HfN$_3$NbV in P312, no. 149
functional: optB86b-vdW
formation energy per atom: -1.28 eV per atom

Ca4NPSe in Cmcm
functional: DFT (PBEsol)
directional harmonic mean hole mass ⟨1/m$_h$*⟩⁻¹: 0.323 m0
modulus of rigidity (Hill average): 41.71 GPa
polycrystalline Young's modulus (Hill): 101.6 GPa
highest Γ-point phonon frequency of the simulation cell: 527.5 cm-1
Poisson's ratio (Hill): 0.217
speed of sound (longitudinal, polycrystalline): 6.162 km/s

AgCl$_3$Zn in P-31m, no. 162
functional: hybrid DFT (HSE06)
calculated direct gap E$_g$,dir: 3.972 eV

I$_4$InY in C2/m, no. 12
functional: r2SCAN+rVV10
remark: doubtful
electron effective mass m*: 0.92 m0

CdMg$_2$Te$_4$Zn in I-4, no. 82
functional: DD-RSH-CAM
calculated direct gap E$_g$,dir: 2.849 eV

hcp Ag in P63/mmc, +4.5% shear strain between [0001] and [11-20]
functional: mBEEF
calculated E$_{gap}$: 0.00 eV
measured: unstrained Ag (Fm-3m): band gap 0 eV (a metal, no gap)

AlB2N3 in Imm2, at 6 GPa
functional: DFT (r2SCAN)
softest optical mode frequency at q = 0 (negative if unstable): 367.5 cm-1
average lattice thermal conductivity at 300 K: 169.9 W m-1 K-1
mean phonon thermal conductivity κ$_{ph}$ at 300 K, excluding phonon-isotope scattering: 181.4 W m-1 K-1

RbK2InCl4 in P2/m
functional: DFT (PBEsol)
remark: without LO-TO splitting
highest phonon wavenumber at q = 0 (without LO–TO splitting): 147 cm-1

AlLi$_2$Se$_4$Tl in I-4, no. 82
functional: hybrid DFT (HSE06)
calculated E$_{gap}$: 2.42 eV

S$_2$Se$_3$TeZn$_6$ in P1, no. 1, +1.5% uniaxial strain along [001], other dimensions held
functional: hybrid DFT (HSE06)
calculated direct gap E$_g$,dir: 2.369 eV

AgH$_3$K in I4/mmm, no. 139
functional: MN15-L
directional harmonic mean hole mass ⟨1/m$_h$*⟩⁻¹: 0.306 m0

Ru$_5$Si$_4$Ta in P4/mmm, no. 123, at 4 GPa
functional: DFT (r2SCAN)
relative volume variation: -1.386 %

Bi2Se2IBr in Pm
functional: HSE06+D3(BJ)
calculated E$_{gap}$: 1.80 eV

GaIn$_2$P$_2$Sb in P1, no. 1
functional: DFT (r2SCAN)
cell volume per atom: 26.5 Å³ per atom

NaSbZn in P-6m2, no. 187
functional: hybrid DFT (HSE06)
ρ: 4.172 g/cc
avg. NN distance r$_{NN}$: 2.899 Å
cell parameter a: 4.470 Å
unit cell dimension c: 4.834 Å
⟨d$_{NN}$⟩ (Na site, 12-fold coordination): 3.536 Å

Sn3C in R-3m
functional: hybrid DFT (HSE06)
DOS within ~0.2 eV of E$_F$: 0.264 states/eV per atom

Ag$_2$S$_4$TiZn in I-4, no. 82
functional: ωB97X
calculated direct gap E$_g$,dir: 7.238 eV

RbScSe2 in R-3m
functional: DD-PBE0
calculated E$_{gap}$: 2.38 eV

Bi$_2$Ca$_5$O$_2$ in P4/mmm, no. 123
functional: optB86b-vdW
cell volume per atom: 23.8 Å³ per atom

C$_6$HfMo$_3$Ta$_2$ in P4/mmm, no. 123
functional: r2SCAN+D3(BJ)-ATM
formation energy per atom: -0.38 eV per atom

NbTi3Sb2P2 in P3m1
functional: MS-B86bl
DOS within ~0.2 eV of E$_F$: 0.415 states/eV per atom

MoS$_3$Se$_3$W$_2$ in Cm, no. 8
functional: DD-RSH-CAM+SOC
calculated E$_{gap}$: 1.38 eV

Cu$_3$Ni in Cmmm, no. 65
functional: hybrid DFT (HSE06)
DOS within ~0.2 eV of E$_F$: 0.307 states/eV per atom
average Fermi velocity: 7.831 10⁵ m/s

Al5PAsSb3 in Imm2, at 1 GPa
functional: DFT (r2SCAN)
remark: doubtful
static relative permittivity: 11.0

AgLaMo$_2$O$_8$ in I-4, no. 82, at 15 GPa
functional: DFT (PBEsol)
cell volume per atom: 11.9 Å³ per atom

BaHfO$_8$P$_2$ in P-3m1, no. 164
functional: rMGGAC
remark: doubtful
directional harmonic mean hole mass ⟨1/m$_h$*⟩⁻¹: 2.812 m0

GaInO$_4$Zn in R3m, no. 160, -0.5% biaxial strain in the (10-10) plane
functional: DFT (PBEsol)
calculated direct gap E$_g$,dir: 1.220 eV
measured: unstrained GaInO4Zn (R-3m): band gap 3.27 eV (powder, optical gap)

AgCa$_2$Cd in Fm-3m, no. 225, on the lattice of Ca2AgIn
functional: HSE12s
calculated E$_{gap}$: 0.00 eV

CNNaO in Cmcm, no. 63
functional: HSE06+D3(BJ)
cell volume per atom: 13.9 Å³ per atom

Sr2CoZnO2Se2 in P3m1
functional: hybrid DFT (HSE06)
remark: not the ground state
calculated E$_{gap}$: 2.68 eV

ordered Cs$_{0.75}$K$_{0.25}$H in Cmmm, no. 65
functional: r2SCAN+D3(BJ)
cell volume per atom: 29.3 Å³ per atom

Cd$_2$HgSeTe$_2$ in C2, no. 5
functional: PET-OMAD-S (machine-learned potential)
incompressibility: 37 GPa